Calculated properties

With PET-MAD-S 1.6 (machine-learned potential), we obtain for monoclinic W₂Re₂SeTe₇ in Pm (remark: doubtful: it includes the strain energy of another functional's geometry) a formation energy of -0.12 eV per atom. Calculations on monoclinic HfZrSi₄N₈ in Pm with PBEsol yield a formation energy of -1.15 eV per atom. With MACE-MPA-0 (machine-learned potential), we obtain for tetragonal HfZr₂NbO₈ in P4̄m2 a formation energy of -3.29 eV per atom. With r2SCAN+rVV10, we obtain for orthorhombic AgBiSCl₂ in Cmcm (remark: doubtful: it includes the strain energy of another functional's geometry) a formation energy of -0.81 eV per atom. With r2SCAN, we obtain for In3PAsSb in Imm2 a formation energy of -0.30 eV per atom. Calculations on C14 ZrMn₂ in P6₃/mmc with RPBE (remark: doubtful) yield a formation energy of -0.17 eV per atom. When it is measured, the formation enthalpy is -74.1 kJ/mol (powder, high-temperature direct synthesis calorimetry). Calculations on NaSbS3 in R3c with PBEsol yield a formation energy of -0.33 eV per atom. With LDA, we obtain for SnReS2Se2 in P2/m (remark: doubtful: it includes the strain energy of another functional's geometry) a formation energy of -0.31 eV per atom.